At the PBEsol level, NbWGeSi3 [Cm] shows a formation energy from the elements of -0.43 eV atom⁻¹.
According to LDA, hexagonal diamond silicon (biaxially strained by +1% in the (10-10) plane, cell otherwise fixed) (remark: without LO-TO splitting) has a highest optical phonon frequency at Γ of 506 cm^-1. Measurements on unstrained Si (4-layer polytype, P63/mmc) find a highest zone-centre phonon of 516 cm⁻¹ (powder, Raman at room temperature).
According to optB86b-vdW, Ge2SbGaTe5 [P3m1] has a calculated energy band gap of 0.00 eV.
At the WC level, SnGeSi2O8 [Cmm2] shows a calculated minimum direct band gap of 2.390 eV.
According to PBEsol, inverse perovskite Ca3PbO has a longitudinal sound velocity v_l (polycrystalline) of 4.852 km s⁻¹, an aggregate shear-wave velocity V_S of 3.052 km s⁻¹ and a Debye temperature from elastic constants of 355.9 K.
According to PBE, ordered Sn0.125Si0.375Ge0.5 [P3m1] (under biaxial strain of +2.4% in the (0001) plane) has an energy difference ΔE with respect to the unstrained lattice of 12.84 meV per atom and an average of the two in-plane principal stresses (tension taken as positive) of 3.492 GPa.
At the vdW-DF2 level, NbO2 [C2/m] shows a density of electronic states g(E) within roughly 0.4 eV on either side of the Fermi level of 0.342 states/eV per atom.
At the HSE06@PBE level, Ga2SeS [P63mc] shows a calculated minimum direct band gap of 2.125 eV.
According to PBE+D3(BJ), CdZnAsI [R3m] has a volume of 30.5 Å^3/atom.
According to PBE, ordered Ga1.5Al0.5O3 [R-3] has a volume of 9.8 Å^3/atom.
At the MACE-MPA-0 (machine-learned potential) level, cubic lead titanate (Pm-3m starting model) shows a B_0 of 176 GPa. In experiments on PbTiO3 (tetragonal perovskite, P4mm), the bulk modulus is 88 GPa (single crystal, Brillouin light scattering).
At the PBEsol level, Si5GeSb8 [Pm] shows a formation energy from the elements of 0.37 eV atom⁻¹.
At the PBEsol level, L12 Ag3Au (remark: without LO-TO splitting) shows a highest optical phonon frequency at Γ of 188 cm^-1.
According to TPSS, ordered Ge0.75Sn0.25 [P-4m2] (-1.2% strain applied along the [110] axis) has a density of electronic states g(E) within roughly 0.2 eV on either side of the Fermi level of 0.057 states/eV per atom, an energy difference ΔE with respect to the unstrained lattice of 0.783 meV per atom and a uniaxial stress (tension positive) of -0.776 GPa.
At the PBE level, In2GaAlAs4 [Pmm2] (remark: doubtful: the gap is so narrow that the bands may be crossed or inverted) shows a calculated minimum direct band gap of 0.019 eV.
At the PW91 level, NaAuO2 (sodium aurate) [C2/m] shows an average electron effective mass of 0.68 m₀.
According to PBEsol, the lead bismuth tantalum oxide Pb2BiTaO6 [P4/mmm] has a density of electronic states g(E) within roughly 0.2 eV on either side of the Fermi level of 0.167 states/eV per atom.
At the PBE level, FeCo [Imma] shows a crystal density of 8.342 g/cm3, an average nearest-neighbor distance ⟨d_NN⟩ of 2.448 Å, a length of lattice vector a of 2.831 Å, a lattice constant b of 4.007 Å, a lattice parameter c of 8.054 Å and an average distance from the Fe site to its 12 nearest neighbors of 2.581 Å. As measured, FeCo (phase not stated) has a density of 8.3 g/cm³ (Permendur, nominal 50% Co).
At the PET-OMAD-S+D3(BJ) (machine-learned potential) level, Ga5P2As2Sb [Cm] (under biaxial strain of -1% in the (001) plane) shows an energy difference ΔE with respect to the unstrained lattice of 1.635 meV per atom and an average of the two in-plane principal stresses (tension taken as positive) of -1.232 GPa.
According to rev-vdW-DF2, ordered TiS1.25Se0.75 [P3m1] (ordered, space group P3m1, 15% unlike pairs) (remark: doubtful: it includes the strain energy of another functional's geometry) has a formation energy from the elements of -1.21 eV atom⁻¹.
According to PBE, InBP2 [R3m] has a volume of 18.5 Å^3/atom.
According to r2SCAN, barium monoferrite (BaFe2S4) [I4/m] (under biaxial strain of +0.8% in the (001) plane) has a magnetization M of 0.00 μB/atom.
According to rev-vdW-DF2, Sn2GeSe3 [P-3m1] (-0.75% biaxial strain in the (0001) plane) has a calculated energy band gap of 0.00 eV.
At the r2SCAN level, the lanthanum yttrium oxide LaY3O6 [R3] (under biaxial strain of +2.4% in the (0001) plane) shows an average electron effective mass of 0.61 m₀.
According to PBE, NbCl2Br2 [Cm] (remark: doubtful: it includes the strain energy of another functional's geometry) has a formation energy from the elements of -1.19 eV atom⁻¹.
According to PET-OMAD-S+D3(BJ) (machine-learned potential), ordered Ga0.5Al0.5N [P3m1] (ordered, space group P3m1, 33% unlike pairs) has an E − E(P3m1 order, 17% unlike pairs) of 0.512 meV per atom.
At the HSE06 level, Sc2InN3 [Immm] (-1.2% biaxial strain in the (001) plane) shows a calculated energy band gap of 2.19 eV.
According to r2SCAN, a sheet of WMoS4 has an ionisation energy of 6.02 eV.
At the PBEsol level, PbSb2O6-type SrSb2O6 [P-31m] (-3% uniaxial strain along [0001]) shows an average electron effective mass of 0.39 m₀.
At the r2SCAN level, vacancy-ordered double perovskite cesium platinum iodide (under biaxial strain of +2.4% in the (111) plane) (remark: doubtful) shows a reciprocal of the direction-averaged inverse hole effective mass of 1.029 m₀.
According to PW91, SnGe3Se2S2 [Pm] (+3% biaxial strain in the (001) plane, other dimensions held) has a reciprocal of the direction-averaged inverse hole effective mass of 0.627 m₀.
According to PBE, CrMo3N2 [C2/m] (on the lattice of WMo3N2) (remark: doubtful) has a density of electronic states g(E) within roughly 0.4 eV on either side of the Fermi level of 0.766 states/eV per atom.